* AlB5N3P3 in Cm, -1.6% biaxial strain in the (001) plane: PBE+D3(BJ) calculated band gap 0.23 eV
* Ti2PtPdSi4 in Pm: r²SCAN+rVV10 calculated band gap 0.00 eV
* NaCrWS4 in P2/m: DFT-r2SCAN calculated band gap 0.00 eV
* CuZr in Cm, +2.4% biaxial strain in the (100) plane, other dimensions held: DFT-PBE calculated band gap 0.00 eV
* Ge2N2O in Cmc21, -1% biaxial strain in the (010) plane: DFT-PBE calculated band gap 2.61 eV
* HfTi2SiO8 in Pm, +3% uniaxial strain along [010]: GW (G0W0 from PBE) calculated band gap 3.47 eV
* ordered In0.5Al0.5Bi in Amm2: PW91 calculated band gap 0.00 eV
* GaBN2 in P-6m2: GW (G0W0 from PBE) calculated band gap 2.58 eV
* B1 sodium fluoride: GW (G0W0 from LDA) calculated band gap 10.77 eV; vs experimental value: band gap 11.6 eV (NaCl structure)
* LiAg3 in P6_3/mmc: rSCAN calculated band gap 0.00 eV
* Ag3Cu4Al3 in P3m1, +1.5% biaxial strain in the (0001) plane: DFT-PBEsol calculated band gap 0.00 eV
* Ru2Co2PtAl5 in P4mm, -1.2% uniaxial strain along [001]: DFT-PBE calculated band gap 0.00 eV
* Bi3AsSeTe5 in Cm, on the lattice of Bi3SbSeTe5: HSE06@PBE calculated band gap 0.91 eV
* HgCdSeTe in R3m, on the lattice of HgZnSeTe: rSCAN (remark: doubtful: the gap is so narrow that the bands may be crossed or inverted) calculated band gap 0.12 eV
* Mo2Co2NiSi4 in P3m1: DFT-PBEsol calculated band gap 0.00 eV
* HfTiZr2O8 in P-1, +1.5% biaxial strain in the (001) plane: DFT-HSE06 calculated band gap 3.99 eV
* Ga2SeTe2 in R-3m, on the lattice of Sb2SeTe2: rev-vdW-DF2 calculated band gap 0.00 eV; vs experimental value: unstrained Ga2SeTe2 (defect zincblende with ordered vacancy planes, F-43m): band gap 1.22 eV (optical transmission and reflectance)
* silica (SiO2) in P6_322, +2.4% biaxial strain in the (0001) plane: HSE06@PBE calculated band gap 7.16 eV; vs experimental value: unstrained SiO2 (quartz, P3121): band gap 9.0 eV (approximate)
* Sn2BiNbO6 in Pmm2: HSE06@PBE calculated band gap 2.55 eV
* YGaN2 in P-4m2, +1.5% uniaxial strain along [001]: HSE06@PBE calculated band gap 1.52 eV
* zincblende aluminum phosphide in F-43m: DFT-r2SCAN calculated band gap 1.92 eV; vs experimental value: band gap 2.45 eV (zincblende, 298 K, indirect)
* cubic calcium fluoride: DFT (LDA) calculated band gap 7.06 eV; vs experimental value: band gap 12.1 eV
* rocksalt yttrium nitride in Fm-3m, +0.8% uniaxial strain along [110]: DFT-r2SCAN calculated band gap 0.57 eV; vs experimental value: unstrained YN (Fm-3m): band gap 1.5 eV
* HfSnS2Se2 in P3m1: GW (G0W0 from PBE) calculated band gap 1.39 eV